Simulation summary

Calculations on La3Au2 [I4/mmm] with PBEsol yield a volume of 27.0 Å³/atom.

As measured, LaCuO3 (R-3c) has a volume of 11.54 Å³/atom (diffraction). Calculations on LaCuO3 [R-3c] with AM05 yield a volume of 11.4 Å³/atom.

With MACE-MPA-0 (machine-learned potential), we obtain for the Ta-Mn-Pd compound Ta₂MnPd₉ [I4/mmm, tetragonal] (uniaxial [100] strain of +2.4%) (remark: not the ground state) a volume of 15.7 Å³/atom.

With r2SCAN+D3(BJ), we obtain for SnPt4S7Se3 [P3m1] (at 1.5 GPa) a volume of 19.2 Å³/atom.

Calculations on Ni2Ag2In5Bi [P3m1] (at 1.5 GPa) with r2SCAN yield a volume of 20.7 Å³/atom.

With LAK, we obtain for the Pd-Pb compound PdPb [Cmcm, orthorhombic] a volume of 24.3 Å³/atom.

When WSe2 (P63/mmc) is measured, the volume is 20.15 Å³/atom (diffraction). Calculations on the tungsten selenide WSe₂ [R-3m, rhombohedral] with SevenNet-l3i5+D3(BJ) (machine-learned potential) yield a volume of 19.9 Å³/atom.

Calculations on the V-Mo compound V₄Mo [R-3m, rhombohedral] with HSE06 yield a volume of 13.5 Å³/atom.

Calculations on W2P3 [C2/m] with PBEsol yield a volume of 15.2 Å³/atom.

Measurements on PbO2 (P42/mnm) find a volume of 13.87 Å³/atom (diffraction). With CHGNet 0.3.0 (machine-learned potential), we obtain for plattnerite (PbO₂) a volume of 14.8 Å³/atom.

Calculations on the strontium barium yttrium telluride SrBa₂YTe₄ [P2/m, monoclinic] with BEEF-vdW yield a volume of 38.6 Å³/atom.

In experiments on unstrained Li6UO6 (R-3m), the volume is 11.35 Å³/atom (diffraction). Calculations on the lithium uranium oxide Li₆UO₆ [R-3m, rhombohedral] ((0001) in-plane biaxial strain of +1%) with PBEsol yield a volume of 11.6 Å³/atom.

With PBEsol, we obtain for BaSc₂B₂O₇ [Cmcm, orthorhombic] a volume of 13.3 Å³/atom.

Calculations on Hf₃ZrNi₄Ga₂Sb₂ [C2, monoclinic] (uniaxial [001] strain of +2.4%) with PBEsol yield a volume of 17.6 Å³/atom.

Calculations on C₂H₆IP [Pbca, orthorhombic] with PET-OMAD-S+D3(BJ) (machine-learned potential) yield a volume of 11.7 Å³/atom.

Calculations on the Fe-Sn-Pb compound Fe₁₀SnPb [C2/m, monoclinic] with r2SCAN yield a volume of 13.5 Å³/atom.

With HSE06, we obtain for the indium aluminum gallium selenide In₂AlGaSe₆ [P1, triclinic] (uniaxial [001] strain of +0.75%) a volume of 27.7 Å³/atom.

With PET-OMat-S (machine-learned potential), we obtain for the indium aluminum phosphide In₃AlP₄ [R-3m, rhombohedral] (uniaxial [0001] strain of -1.5%) a volume of 19.7 Å³/atom.

In experiments on C15H15N3O2 (P-1) at ambient pressure, the volume is 9.46 Å³/atom (120 K, diffraction). With rVV10, we obtain for C₁₅H₁₅N₃O₂ [P-1, triclinic] (2 GPa) a volume of 8.2 Å³/atom.

With PET-MAD-S 1.6 (machine-learned potential), we obtain for Ti₂PSb [P6₃/mmc, hexagonal] a volume of 17.9 Å³/atom.

With r2SCAN+D3(BJ), we obtain for the gold copper sulfide AuCu₂S₂ [I4/mmm, tetragonal] a volume of 16.7 Å³/atom.

Calculations on Al₄BN₄P [R3m, rhombohedral] with MACE-MPA-0 (machine-learned potential) yield a volume of 11.0 Å³/atom.

Calculations on C₆H₂₈N₆S₆Si₂ [P-1, triclinic] with r2SCAN yield a volume of 10.4 Å³/atom.

Calculations on Sc2GaSb [Cmcm] with HSEsol yield a volume of 22.1 Å³/atom.